Task: estimate the HSE06+D3 result for GaCl$_{2}$I (space group P$\bar{1}$, no. 2) (remark: without LO-TO splitting).
Answer: highest optical phonon frequency at Γ 422 cm^-1

Task: estimate the MACE-MPA-0 (machine-learned potential) result for BaIr2Ni (space group R3m).
Answer: polycrystalline shear modulus in the Voigt-Reuss-Hill approximation 31.04 GPa, E$_{Hill}$ 83.28 GPa, C$_{11}$ 216.2 GPa, C$_{12}$ 99.80 GPa, C$_{13}$ 25.61 GPa and C$_{33}$ 119.0 GPa

Q: What does r2SCAN give for Mg6ZnAl (space group Pm-3)?
A: The lattice parameter a is 5.462 Å, the mass per unit volume is 2.428 g/cc and the average nearest-neighbor distance is 2.804 Å.

Q: What does PET-OMat-S (machine-learned potential) give for Sn$_{2}$SiGe$_{2}$ (space group R3m, no. 160)?
A: The mean atomic volume is 28.0 Å³/atom.

Q: What does optB88-vdW give for CaCsBrCl$_{2}$ (space group P4/mbm, no. 127) (remark: doubtful: it includes the strain energy of another functional's geometry)?
A: The ΔH$_{mix}$ relative to CsCaCl$_{3}$ (P4/mbm) and CsCaBr$_{3}$ (P4/mbm) is 0.166 meV per atom.

Task: estimate the HSE06 result for Al$_{2}$Au$_{3}$Sc (space group P4/mmm, no. 123).
Answer: calculated energy band gap 0.00 eV

Q: What does PET-MAD-S 1.6 (machine-learned potential) give for CsRb2I3 (space group P-3m1)?
A: The mean atomic volume is 53.1 Å³/atom.

Task: estimate the PET-MAD-S 1.6 (machine-learned potential) result for Si3Se4 (space group Pbam) (remark: without LO-TO splitting).
Answer: highest optical phonon frequency at Γ 386 cm^-1

Task: estimate the PBEsol result for BeNaAgSiSe4 (space group I-4) (-2.4% uniaxial strain along [110], other dimensions held).
Answer: lowest zone-centre optic mode frequency (negative when imaginary) 31.12 cm^-1, ε$_{∞}$ (isotropic average) 6.960 and orientationally averaged refractive index in the long-wavelength limit 2.638

Q: What does PBEsol give for AgCuY$_{2}$Se$_{4}$ (space group Cm, no. 8)?
A: The mean atomic volume is 23.5 Å³/atom.

Task: estimate the r2SCAN result for CaSrPBr (space group R3m, no. 160).
Answer: lowest zone-centre optic mode frequency (negative when imaginary) 72.15 cm^-1, average lattice thermal conductivity at room temperature 1.911 W/(m K), κ$_{L}$ perpendicular to c at room temperature 2.227 W/(m K), c-axis component of the lattice thermal conductivity tensor at room temperature 1.280 W/(m K) and isotropic average of the lattice thermal conductivity tensor at room temperature in the absence of isotopic disorder 1.925 W/(m K)

Task: estimate the PBEsol result for VCs$_{2}$I$_{3}$F (space group Immm, no. 71) (ε_[010] = +2%, uniaxial).
Answer: mean atomic volume 35.3 Å³/atom

Task: estimate the r2SCAN result for NaCl-type GaN ((111) in-plane biaxial strain of -1%).
Answer: mean atomic volume 9.2 Å³/atom
Measurements on unstrained GaN (P63mc) find a volume of 11.52 Å³/atom (diffraction).

Task: estimate the r²SCAN+SOC result for PbSnIn$_{8}$ (space group C2/m, no. 12) ((010) in-plane biaxial strain of -0.8%).
Answer: density of states within about 0.2 eV of the Fermi energy 0.420 states/eV per atom

Task: estimate the HISS result for SrRu2Si2 (space group I4/mmm).
Answer: density of states within about 0.4 eV of the Fermi energy 0.159 states/eV per atom

Q: What does SCAN give for Pd$_{4}$Ca$_{2}$SiGeAs$_{2}$ (space group Amm2, no. 38) (remark: doubtful: it includes the strain energy of another functional's geometry)?
A: The formation energy per atom is -0.86 eV per atom.

Q: What does PET-MAD-S 1.6 (machine-learned potential) give for Sn$_{2}$Sb$_{3}$As$_{3}$ (space group Fmm2, no. 42) (remark: doubtful: the cell and its end members may not have kept one structure)?
A: The ΔH$_{mix}$ relative to SnSb$_{3}$ (Pmm2) and SnAs$_{3}$ (Pmm2) is -16.18 meV per atom.

Q: What does r²SCAN+SOC give for CaPtTe (space group I41md)?
A: The mean atomic volume is 24.9 Å³/atom.

Task: estimate the r2SCAN result for SnSi$_{3}$Ge$_{4}$ (space group P3m1, no. 156) (at a pressure of 0.5 GPa) (remark: without LO-TO splitting).
Answer: highest optical phonon frequency at Γ 459 cm^-1

Task: estimate the r²SCAN+rVV10 result for MnTiTe$_{4}$ (space group P$\bar{3}$m1, no. 164) (at a pressure of 0.5 GPa) (remark: without LO-TO splitting).
Answer: highest optical phonon frequency at Γ 275 cm^-1

Task: estimate the r²SCAN+SOC result for VO$_{2}$F (space group Imma, no. 74) (keeping the TaO$_{2}$F lattice).
Answer: calculated minimum vertical band gap 0.389 eV

Q: What does r2SCAN give for SnCd$_{4}$SiO$_{8}$ (space group I$\bar{4}$, no. 82)?
A: The calculated minimum vertical band gap is 1.576 eV.

Task: estimate the PBEsol result for InTaTiC (space group P$\bar{6}$m2, no. 187).
Answer: bulk modulus B$_{0}$ 167 GPa

Task: estimate the rev-vdW-DF2 result for SnAu$_{2}$BaTe$_{4}$ (space group I222, no. 23).
Answer: lowest zone-centre optic mode frequency (negative when imaginary) 17.60 cm^-1

Q: What does PET-MAD-S 1.6 (machine-learned potential) give for GeTaSi$_{2}$C$_{3}$Sn (space group Cm, no. 8)?
A: The formation energy per atom is 0.33 eV per atom.

Task: estimate the r2SCAN result for Al$_{2}$Ti (space group P2$_{1}$/m, no. 11).
Answer: mean distance d$_{avg}$ of the 12 nearest atoms from the Ti site 2.826 Å

Task: estimate the PET-OMAD-S (machine-learned potential) result for InSc$_{2}$YN (space group P4/mmm, no. 123) (+1.5% axial strain along [110] at fixed cross-section) (remark: without LO-TO splitting).
Answer: highest optical phonon frequency at Γ 475 cm^-1

Q: What does HSE06 give for SnZrC$_{2}$ (space group P3m1, no. 156) (remark: doubtful)?
A: The m$_{e}$* is 0.51 mₑ.

Task: estimate the PBEsol result for ZrRhPdAg (space group Pmmm).
Answer: density of states within about 0.2 eV of the Fermi energy 0.208 states/eV per atom, average Fermi velocity 3.938 10⁵ m/s, polycrystalline shear modulus in the Voigt-Reuss-Hill approximation 86.45 GPa, E$_{Hill}$ 224.8 GPa, ν$_{VRH}$ 0.300 and polycrystalline longitudinal elastic wave velocity v$_{l}$ 5.324 km/s

Q: What does HSE06 give for Ca$_{2}$SrSSe$_{2}$ (space group Immm, no. 71) (under biaxial strain of -3.6% in the (001) plane, other dimensions fixed)?
A: The lowest zone-centre optic mode frequency (negative when imaginary) is 116.0 cm^-1.

Task: estimate the r2SCAN result for SrSiO3 (space group P212121) (on the lattice of BaSiO3).
Answer: lowest zone-centre optic mode frequency (negative when imaginary) 51.43 cm^-1, ε$_{∞}$ (isotropic average) 2.582 and orientationally averaged refractive index in the long-wavelength limit 1.607
Experimentally, unstrained SrSiO3 (monoclinic) has a refractive index of 1.637 (at 589 nm, larger of two listed indices).

Q: What does PBEsol give for B4N2PAs (space group R3m) (+1.6% uniaxial strain along [11-20])?
A: The lowest zone-centre optic mode frequency (negative when imaginary) is 151.4 cm^-1.